Calculations on Ti3B2 [P4/mbm] with DFT-r2SCAN yield a largest atomic moment of 0.87 μB, a magnetisation of 0.00 T, a size of the spin polarisation at Fermi level of 0.00 % and a lead of parallel spins over the best other order of -9 meV per magnetic atom.
With DFT-r2SCAN, we obtain for Sr3LaV3O10 [P4/mmm] (remark: the magnetic order is undecided) a largest atomic moment of 1.10 μB, a magnetisation of 0.01 T, a size of the spin polarisation at Fermi level of 6 % and a lead of parallel spins over the best other order of -18 meV per magnetic atom.
With r2SCAN+U, we obtain for FePO4·H2O [C2/c] a largest atomic moment of 3.99 μB, a magnetisation of 0.00 T and a lead of parallel spins over the best other order of -22 meV per magnetic atom.
Calculations on Cr3AlC2 [P63/mmc] with DFT-r2SCAN yield a largest atomic moment of 1.80 μB, a magnetisation of 0.42 T, a size of the spin polarisation at Fermi level of 8 % and a lead of parallel spins over the best other order of -30 meV per magnetic atom.
Calculations on Cr3MnAl2 [P4mm] with DFT-r2SCAN yield a largest atomic moment of 3.33 μB, a magnetisation of 0.10 T and a size of the spin polarisation at Fermi level of 8 %.
Calculations on Hf3Ti2Al3 [P63/mcm] with DFT-r2SCAN yield a largest atomic moment of 0.54 μB, a magnetisation of 0.00 T, a size of the spin polarisation at Fermi level of 0.00 % and a lead of parallel spins over the best other order of -4 meV per magnetic atom.
Calculations on CrW12Mo11O48 [Cmmm] with r2SCAN+U yield a largest atomic moment of 2.52 μB, a magnetisation of 0.66 T and a lead of parallel spins over the best other order of 2 meV per magnetic atom.
With DFT-r2SCAN, we obtain for MnFeGe [P3m1] (remark: the magnetic order is undecided) a largest atomic moment of 3.54 μB, a magnetisation of 1.72 T, a size of the spin polarisation at Fermi level of 27 % and a lead of parallel spins over the best other order of 3 meV per magnetic atom.
Calculations on Fe2Ir [I4/mmm] with DFT-r2SCAN yield a largest atomic moment of 3.13 μB, a magnetisation of 2.08 T, a size of the spin polarisation at Fermi level of 40 % and a lead of parallel spins over the best other order of 91 meV per magnetic atom.
With DFT-r2SCAN, we obtain for NbNi2B2 [I4/mmm] (remark: the magnetic order is undecided) a largest atomic moment of 0.16 μB, a magnetisation of 0.00 T, a size of the spin polarisation at Fermi level of 0.00 % and a lead of parallel spins over the best other order of -3 meV per magnetic atom.
With r2SCAN+U, we obtain for Gd7Ti8O26 [P1] (remark: the magnetic order is undecided) a largest atomic moment of 6.83 μB, a magnetisation of 0.17 T and a lead of parallel spins over the best other order of -2 meV per magnetic atom.
Calculations on V2Cu [Immm] with DFT-r2SCAN yield a largest atomic moment of 1.11 μB, a magnetisation of 0.00 T and a size of the spin polarisation at Fermi level of 0.00 %.
Calculations on CoAs2O6 [P-31m] with r2SCANh yield a largest atomic moment of 2.67 μB, a magnetisation of 0.00 T and a lead of parallel spins over the best other order of -8 meV per magnetic atom. In experiments on CoAs2O6 (P-31m), the ordered moment is 2.66 μB (for Co, low-temperature neutron powder diffraction).
Calculations on Fe4BeSi2B [I4/mcm] with DFT-r2SCAN yield a largest atomic moment of 2.06 μB, a magnetisation of 0.00 T, a size of the spin polarisation at Fermi level of 0.00 % and a lead of parallel spins over the best other order of -35 meV per magnetic atom.
With r2SCAN+U, we obtain for PbCo7B16O32 [C2] a largest atomic moment of 2.66 μB, a magnetisation of 0.08 T and a lead of parallel spins over the best other order of -3 meV per magnetic atom.
Calculations on Zn2NiTeO6 [C2/c] with r2SCAN+U (remark: the magnetic order is undecided) yield a largest atomic moment of 1.67 μB, a magnetisation of 0.21 T and a lead of parallel spins over the best other order of 0.0 meV per magnetic atom.